GePb2SiC3Sn (Pmm2) by LDA → average volume per atom 17 A^3/atom
AuYGe (P6₃mc) by PET-OMat-S (machine-learned potential) → average volume per atom 21 A^3/atom; vs experimental value: volume = 20.52 Å³/atom (diffraction)